Calculated properties

| crystal | symmetry | system | method | volume [Å³/atom] | experiment |
|---|---|---|---|---|---|
| hexagonal yttrium tantalum oxide (YTa$_7$O$_{19}$) | #188 | (0001) in-plane biaxial strain of +1% | GGA-PBEsol | 12.4 | - |
| HgBr2 | Cmc21 | at 1.5 GPa | SevenNet-l3i5+D3(BJ) (machine-learned potential) | 28.5 | HgBr2 (Cmc21) at ambient pressure: volume = 32.73 Å³/atom (diffraction) |
| cubic Al | #229 | under 5 GPa | PET-OMat-S (machine-learned potential) | 16.0 | Al (Fm-3m) at ambient pressure: volume = 16.41 Å³/atom (diffraction) |
| tetragonal niobium chromium carbide (Nb$_3$Cr$_5$C$_4$) | #99 | moments aligned ferromagnetically | GGA-PBEsol | 11.0 | - |
| cubic intermetallic Pd$_2$CuSn | #225 | under 4 GPa | HSE | 15.1 | - |
| rhombohedral In$_4$Al$_3$P$_5$As$_2$ | #160 | - | PET-MAD-S 1.6 (machine-learned potential) | 24.1 | - |
| rhombohedral As$_2$SSe$_2$ | #166 | under 4 GPa | HSE06+D3(BJ) | 19.4 | - |
| MgZn3O4 | Pm | - | GGA-PBEsol | 11.9 | - |